DFT results

- Cu2CdSiTe4 (space group Ama2, No. 40): PBEsol+D3(BJ) cell volume per atom 26.3 Å^3/atom
- iron titanium silicide FeTi2Si2 (space group C2/m, No. 12), -2% isotropic strain within the (001) plane: DFT-LDA cell volume per atom 13.0 Å^3/atom
- SrCaIr2Al6 intermetallic (space group Amm2, No. 38): HSE06 hybrid DFT cell volume per atom 20.1 Å^3/atom
- MgIn2HfO6 (space group R-3): vdW-DF3-opt2 cell volume per atom 12.5 Å^3/atom
- FeAsO4 (ferric arsenate) (space group I41/a, No. 88), pressure: 6 GPa: DFT (PBEsol) cell volume per atom 9.5 Å^3/atom [observed: FeAsO4 (P21/c) at ambient pressure: volume 12.36 Å³/atom (diffraction)]
- NbWSe2Te2 (space group P3m1), +1% biaxial strain in the (0001) plane: r²SCAN+rVV10 cell volume per atom 24.4 Å^3/atom
- ordered K0.6Na0.4Br (space group I4/mmm, No. 139): MACE-MPA-0 (machine-learned potential) cell volume per atom 34.1 Å^3/atom
- molybdenum niobium germanide MoNbGe2 (space group P-6m2, No. 187), pressure: 5 GPa: MACE-MPA-0 (machine-learned potential) (remark: doubtful: it relaxed to a cell whose proportions differ from the given one's by over 8%) cell volume per atom 17.1 Å^3/atom
- potassium lanthanum titanium oxide KLaTi2O6 (space group Amm2, No. 38), initial space group Amm2: LDA+U cell volume per atom 11.6 Å^3/atom
- magnesium zinc cadmium silicide Mg6Zn4CdSi (space group Cmmm, No. 65): PET-MAD-S 1.6 (machine-learned potential) cell volume per atom 17.9 Å^3/atom
- rock-salt nickel oxide: DFT-LDA (remark: not the ground state; doubtful) cell volume per atom 8.3 Å^3/atom [observed: volume 9.11 Å³/atom (diffraction)]
- cobalt platinum silicide CoPtSi (space group P4/nmm, No. 129), under uniaxial strain of -1.5% in the [001] direction: PET-OMat-S (machine-learned potential) cell volume per atom 12.9 Å^3/atom